Calculations on RbScSbH (P3m1, No. 156) with r²SCAN0 yield a calculated band gap E$_{g}$ of 3.33 eV.
Calculations on SeO3 (Pnna) with DSH yield a calculated band gap E$_{g}$ of 3.95 eV.
With HSE06, we obtain for Rb$_{2}$K$_{2}$SeS (Pmn2$_{1}$, No. 31) (+1% biaxial strain parallel to (010)) a calculated band gap E$_{g}$ of 3.04 eV.
With TASK, we obtain for Ca5Se4Te (Immm) a calculated band gap E$_{g}$ of 3.04 eV.
With HSEsol, we obtain for Sr2ScRuO6 (Fm-3m) (on the lattice of Ba2ScRuO6) a calculated band gap E$_{g}$ of 1.78 eV.
Experimentally, unstrained PtMn (P4/mmm) has a band gap of 0 eV (metallic, no gap). Calculations on CuAu-I-type PtMn (under uniaxial strain of +0.8% in the [001] direction) with HSE06 yield a calculated band gap E$_{g}$ of 0.00 eV.
Calculations on BaWS$_{4}$ (I4$_{1}$/a, No. 88) with GW (G₀W₀@r²SCAN) yield a calculated band gap E$_{g}$ of 2.96 eV.
With SOGGA, we obtain for Ti$_{2}$Pt (C2/m, No. 12) a calculated band gap E$_{g}$ of 0.00 eV.
Calculations on KLi$_{2}$Bi (Pmmn, No. 59) with PBEsol yield a calculated band gap E$_{g}$ of 0.31 eV.
Calculations on ZrTiPd (P4/nmm, No. 129) (-1.6% biaxial strain parallel to (001)) with PBEsol yield a calculated band gap E$_{g}$ of 0.00 eV.
With r2SCAN, we obtain for ZnIr$_{2}$S$_{4}$ (Fd$\bar{3}$m, No. 227) (at the lattice parameters of ZnIr$_{2}$Se$_{4}$) a calculated band gap E$_{g}$ of 1.09 eV.
Calculations on Sc3In2GaN6 (P3m1) with OFR2 yield a calculated band gap E$_{g}$ of 1.24 eV.
Calculations on Ti3S2Se4 (P-3m1) (on the lattice of Ge3S2Se4) with HSE06 yield a calculated band gap E$_{g}$ of 0.00 eV.
With HSE06, we obtain for Mg$_{2}$CdO$_{3}$ (P$\bar{3}$m1, No. 164) (+0.8% biaxial strain parallel to (10$\bar{1}$0)) a calculated band gap E$_{g}$ of 3.37 eV.
With r²SCANh, we obtain for Sr2MnZnO2S2 (Cm) a calculated band gap E$_{g}$ of 3.06 eV.
With RS-DDH, we obtain for Te$_{2}$O$_{3}$F$_{2}$ (P$\bar{1}$, No. 2) (+2% (001) biaxial strain, out-of-plane dimension fixed) a calculated band gap E$_{g}$ of 5.54 eV.